DFT results

Crystal & Symmetry & observed & Method & Result \\
\hline
ThSi2N2 & P-3m1 & - & HSE & calculated minimum vertical gap between the valence and conduction bands 0.24 eV \\
BiTeCl & P63mc & band gap = 0.77 eV (an absorption edge that doping may raise slightly, at 5 K, by infrared transmission, on thin flakes) & HSE & calculated minimum vertical gap between the valence and conduction bands 1.84 eV \\
MeB(NMe2)(OCH2CF3) at a temperature of 375 °C & - & - & B3LYP-D3(BJ) saddle energies with OrbMol vibrations in transition-state theory and a hole-coating simulation & log10 of the exposure required to coat the hole, in Pa·s 6.28 \\
CH$_{2}$-bridged Si dimer with H on the left atom and Br on the right & - & - & Quantum ESPRESSO (PBE, equivalent core) & Si 2p binding energy shift of the right atom 0.93 eV \\